Calculated properties

GaCN2 (space group P63/mmc) by DFT-PBEsol → volume 11 Å³ per atom
Li₂AgSn (space group F4̄3m), at 20 GPa by PET-MAD-S 1.6 (machine-learned potential) → volume 14 Å³ per atom [experimental value: Li2AgSn (F-43m) at ambient pressure: volume 17.58 Å³/atom (diffraction)]
Sn₄Pb₉Si₃ (space group P3m1) by DFT-r2SCAN → volume 36 Å³ per atom
CoAlNi (space group P3m1) by SevenNet-0 (machine-learned potential) → volume 12 Å³ per atom
GeSi2O6 (space group C2) by rigid-ion Morse (force field) → volume 14 Å³ per atom
TiNbN₂ (space group P321) by DFT-PBEsol → volume 11 Å³ per atom
TaSbO₅ (space group I4mm), at 6 GPa by MACE-MPA-0 (machine-learned potential) → volume 18 Å³ per atom
ordered AlP₀.₄As₀.₆ (space group R3m) by DFT-PBEsol → volume 22 Å³ per atom
Cd₃Ti (space group Fm3̄m), at 8 GPa by DFT-PBE → volume 18 Å³ per atom
CuCo7 (space group P4/mmm), -0.5% biaxial strain in the (001) plane by DFT-PBE → volume 11 Å³ per atom
sulvanite-type Cu₃NbS₄ by DFT (LDA) → volume 19 Å³ per atom [experimental value: volume 20.80 Å³/atom (294 K, diffraction)]
cinnabar-type HgTe by DFT-PBE (remark: doubtful) → volume 34 Å³ per atom [experimental value: HgTe (F-43m): volume 34.01 Å³/atom (diffraction)]
Ag (space group R3̄m), at 8 GPa by MACE-MPA-0 (machine-learned potential) → volume 17 Å³ per atom [experimental value: Ag (Fm-3m) at ambient pressure: volume 16.87 Å³/atom (diffraction)]
ordered GaP₀.₂₅As₀.₂₅Sb₀.₅ (space group Pm), -1.2% axial strain in the [100] direction by SevenNet-l3i5 (machine-learned potential) → volume 25 Å³ per atom
double perovskite Cs₂AgInBr₆ by optB88-vdW → volume 35 Å³ per atom
BaIn₂Si₂ (space group P4mm) by DFT-PBEsol → volume 31 Å³ per atom